Simulation summary

Calculations on germanium disulphide in Ibam, #72 (-2.4% equibiaxial strain in (001)) with r2SCAN+D3(BJ) yield a volume per atom of 24.6 Å^3/atom. When unstrained GeS2 (I-42d) is measured, the volume is 22.88 Å³/atom (diffraction).
Calculations on rhombohedral elemental antimony (at 6 gigapascals) with DFT-PBE (remark: doubtful) yield a density of states within about 0.2 eV of the Fermi energy of 0.129 states/eV per atom.
With DFT-PBE, we obtain for GaSc₅N₆ in C2/m, #12 a unit-cell parameter a of 13.87 Å, a b-axis lattice constant of 3.174 Å, a cell parameter along the c axis of 6.314 Å, a crystallographic density Dx of 4.642 g cm⁻³, an average distance from each atom to its closest neighbor of 2.226 Å and a conventional unit cell angle β of 103.2 degrees.
With PBE+D3(BJ), we obtain for HfZrI8 in P2 a d_avg (I site to first-shell neighbours) of 2.866 Å.